First-principles data

With DFT (r2SCAN), we obtain for CrB2 (R-3m) a bulk modulus of 283 GPa. In the lab, CrB2 (P6/mmm) shows a bulk modulus of 240.2 GPa (single crystal, 300 K, rectangular parallelepiped resonance).
With DFT (r2SCAN), we obtain for Sr2F5 (Ibam) (remark: the magnetic order is undecided) a maximum on-site magnetic moment of 0.35 Bohr magnetons, a Js of 0.12 T, an absolute DOS spin polarization at EF of 100 % and an E(lowest non-FM order) − E(FM) of 0.0 meV per magnetic atom.
Calculations on Y3Au4Ga4 (Immm) with DFT (r2SCAN) yield an enthalpy of formation of -0.8 eV atom⁻¹.
Calculations on lanthanum gallium garnet (Ia-3d) with DFT (r2SCAN) yield a minimum surface energy among terminations of the (001) plane of 1.119 J m-2.
Calculations on HfVN2 (P63/mmc) with DFT (r2SCAN) yield a bulk modulus of 217 GPa.
Calculations on the (0 0 1) surface of Ba2ZrO3 (Immm) with r2SCAN+rVV10 yield a γ_surf of 0.6 J m-2.
Calculations on the (01-11) surface of BaZn2P2 (P-3m1) with DFT (r2SCAN) yield a γ_surf of 0.4 J m-2.
With DFT (r2SCAN), we obtain for barium zirconium borate (R-3c) an enthalpy of formation of -3.2 eV atom⁻¹.